{"formula": "CoFeSc3Mg", "sg": "I4/mmm", "xc": "PET-OMat-S (machine-learned potential)", "isotropic aggregate V_S [km s⁻¹]": 3.025, "θ_D^el [K]": 382.4}
{"formula": "Ag4NaCl5", "sg": "I4/mmm", "xc": "DFT (LDA)", "conduction-band effective mass [m₀]": 0.27}
{"formula": "Pb3SeTe2", "sg": "Immm", "case": "+1% biaxial strain in the (001) plane", "xc": "DFT-HSE06", "calculated direct band gap [eV]": 0.996, "strain energy E_s [meV atom⁻¹]": 1.745, "mean in-plane stress σ_∥ (positive = tensile) [GPa]": 0.837}
{"formula": "aluminium nitride", "case": "+3.38% shear strain between [0001] and [11-20]", "xc": "DFT-r2SCAN", "total (electronic + ionic) dielectric constant": 8, "measured": "unstrained AlN (wurtzite, P63mc): static permittivity = 9 (at 1 MHz)"}
{"formula": "MgCu2SnSe4", "sg": "P-42m", "xc": "PET-OMat-S (machine-learned potential)", "remark": "without LO-TO splitting", "highest-frequency Γ mode without LO–TO splitting [1/cm]": 295}
{"formula": "NbSiC2", "sg": "R3m", "xc": "DFT-PBEsol", "volume per atom [Å³ per atom]": 12}
{"formula": "InCu", "sg": "P6_3/mmc", "case": "-3% uniaxial strain along [1-100]", "xc": "DFT (LDA)", "min. optical phonon freq. at Γ (imag. as negative) [1/cm]": 114.8}
{"formula": "VAlGe", "sg": "P4/nmm", "xc": "BLYP", "near-Fermi-level density of states (DOS, window half-width ≈ 0.2 eV) [states/eV per atom]": 0.772}
{"formula": "PdZrHg", "sg": "P4/nmm", "xc": "DFT-PBEsol", "near-Fermi-level density of states (DOS, window half-width ≈ 0.2 eV) [states/eV per atom]": 0.542}
{"formula": "AlB2-type MgB2", "sg": "P6/mmm", "case": "+3% uniaxial strain along [11-20]", "xc": "PET-OMAD-S (machine-learned potential)", "volume per atom [Å³ per atom]": 10, "measured": "unstrained MgB2 (P6/mmm): volume = 9.68 Å³/atom (diffraction)"}
{"formula": "sodium lanthanum titanate", "sg": "R3", "xc": "DFT-r2SCAN", "remark": "without LO-TO splitting", "highest-frequency Γ mode without LO–TO splitting [1/cm]": 831}
{"formula": "B2 PdMn", "case": "+2.4% biaxial strain in the (001) plane", "xc": "DFT-HSE06", "remark": "not the ground state; doubtful", "strain energy E_s [meV atom⁻¹]": -6.708}
{"formula": "Ga5PAs3Sb", "sg": "Imm2", "case": "on the lattice of Al5PAs3Sb", "xc": "HSEsol", "calculated direct band gap [eV]": 1.001}
{"formula": "W6AlGa2C3", "sg": "Cm", "xc": "SG4", "calculated energy gap [eV]": 0.0}
{"formula": "SnSr2", "sg": "Fm-3m", "xc": "PET-OMat-S (machine-learned potential)", "min. optical phonon freq. at Γ (imag. as negative) [1/cm]": 105.2, "isotropic average of the lattice thermal conductivity tensor at 300 K [W/mK]": 3.359, "lattice thermal conductivity (κ_xx + κ_yy + κ_zz)/3 at 300 K with one isotope per element [W/mK]": 3.430}
{"formula": "GaSb3Se4Te2", "sg": "R3m", "xc": "rVV10", "min. optical phonon freq. at Γ (imag. as negative) [1/cm]": -26.17}
{"formula": "TlPdMg4", "sg": "I422", "xc": "DFT-PBEsol", "remark": "without LO-TO splitting", "highest-frequency Γ mode without LO–TO splitting [1/cm]": 255}
{"formula": "hexagonal diamond Si", "sg": "P63/mmc", "case": "+1% biaxial strain in the (11-20) plane", "xc": "DFT (LDA)", "min. optical phonon freq. at Γ (imag. as negative) [1/cm]": 98.64}
{"formula": "antiperovskite Ca3NSb", "case": "at 1.5 GPa", "xc": "GW (G₀W₀@PBE)", "calculated direct band gap [eV]": 0.930}
{"formula": "MnAu2GeSe4", "sg": "I-42m", "xc": "DFT-r2SCAN", "density [g/cm3]": 6.901, "mean nearest-neighbour distance [angstrom]": 2.476, "unit-cell parameter a [angstrom]": 5.821, "lattice constant c [angstrom]": 11.89, "average distance from Au to its 4 nearest neighbors [angstrom]": 2.593}
{"formula": "Na2PbCl6", "sg": "P-3m1", "xc": "DFT-PBEsol", "calculated direct band gap [eV]": 1.342}
{"formula": "L12 Ir3Nb", "case": "+3% uniaxial strain along [110]", "xc": "r²SCAN+D3(BJ)-ATM", "volume per atom [Å³ per atom]": 15, "measured": "unstrained Ir3Nb (Pm-3m): volume = 14.72 Å³/atom (diffraction)"}
{"formula": "Mn3Al2Hf", "sg": "P4/mmm", "xc": "MACE-MPA-0 (machine-learned potential)", "min. optical phonon freq. at Γ (imag. as negative) [1/cm]": 107.4}
{"formula": "AgMgCsSe2", "sg": "Cmme", "xc": "DFT-r2SCAN", "E_f [eV per atom]": -1.1}
{"formula": "Cr3Sr2As2O2", "sg": "I-4m2", "case": "at 8 GPa", "xc": "DFT-r2SCAN", "remark": "without LO-TO splitting", "highest-frequency Γ mode without LO–TO splitting [1/cm]": 508}
{"formula": "Zr3BN", "sg": "R-3", "xc": "BLYP", "near-Fermi-level density of states (DOS, window half-width ≈ 0.2 eV) [states/eV per atom]": 0.742}
{"formula": "AuAgCu2", "sg": "P2/m", "case": "on the lattice of Pd2AgAu", "xc": "DFT-PBEsol", "near-Fermi-level density of states (DOS, window half-width ≈ 0.2 eV) [states/eV per atom]": 0.324, "average electron speed at the Fermi level [10⁵ m/s]": 10.25}
{"formula": "wolframite nickel tungsten oxide", "xc": "DFT-HSE06", "remark": "not the ground state; without LO-TO splitting", "highest-frequency Γ mode without LO–TO splitting [1/cm]": 915, "measured": "highest zone-centre phonon = 890 cm⁻¹ (wolframite, monoclinic P2/c, powder, Raman spectroscopy)"}
{"formula": "SnFeAg2S4", "sg": "Fmm2", "xc": "DFT-r2SCAN", "volume per atom [Å³ per atom]": 23, "measured": "SnFeAg2S4 (I-42m): volume = 22.57 Å³/atom (diffraction)"}
{"formula": "lutetium orthoniobate", "sg": "C2/m", "xc": "DFT-PBEsol", "remark": "doubtful", "isotropic average of the lattice thermal conductivity tensor at 300 K [W/mK]": 6.152, "lattice thermal conductivity (κ_xx + κ_yy + κ_zz)/3 at 300 K with one isotope per element [W/mK]": 6.155}
{"formula": "B2 RuV", "case": "-2% biaxial strain in the (111) plane", "xc": "DFT-HSE06", "near-Fermi-level density of states (DOS, window half-width ≈ 0.2 eV) [states/eV per atom]": 1.148, "average electron speed at the Fermi level [10⁵ m/s]": 4.128, "strain energy E_s [meV atom⁻¹]": 10.59, "mean in-plane stress σ_∥ (positive = tensile) [GPa]": -7.882}
{"formula": "BaSiSe3", "sg": "C2/m", "xc": "PET-MAD-S 1.6 (machine-learned potential)", "volume per atom [Å³ per atom]": 29}